First-principles data

orthorhombic MgLiN in Pnma by HSE06 -> mean atomic volume 10.2 Å³ per atom
monoclinic Mn4B3C in Pm by r²SCAN -> mean atomic volume 8.2 Å³ per atom
orthorhombic Sn2CuBa in Cmcm by GGA-PBE -> mean atomic volume 28.0 Å³ per atom
cubic AlNaH4 in P-43m by GGA-PBE -> mean atomic volume 14.4 Å³ per atom; vs experiment: AlNaH4 (I41/a): volume = 11.92 Å³/atom (diffraction)
triclinic InHgBaF7 in P1 by HSE06 -> mean atomic volume 15.3 Å³ per atom
monoclinic Mn2CsAsPo in C2/m by r2SCAN+rVV10 -> mean atomic volume 29.6 Å³ per atom
orthorhombic MnRb2Cl4 in Pbam by r²SCAN -> mean atomic volume 29.8 Å³ per atom; vs experiment: MnRb2Cl4 (I4/mmm): volume = 29.40 Å³/atom (diffraction)
rhombohedral Fe2CoSiO6 in R3 by r2SCAN+U -> mean atomic volume 9.4 Å³ per atom
orthorhombic HfLu2CaO6 in Pmc2_1, spin-paired calculation by r²SCAN -> mean atomic volume 11.8 Å³ per atom
orthorhombic NiBaO3 in Pnma, spin-paired calculation by GGA-PBE -> mean atomic volume 13.8 Å³ per atom; vs experiment: NiBaO3 (P63mc): volume = 13.20 Å³/atom (diffraction)
trigonal Hf2ThO6 in P321 by r2SCAN+rVV10 -> mean atomic volume 11.9 Å³ per atom
tetragonal NaGeIrO4 in P4_122 by r²SCAN -> mean atomic volume 11.5 Å³ per atom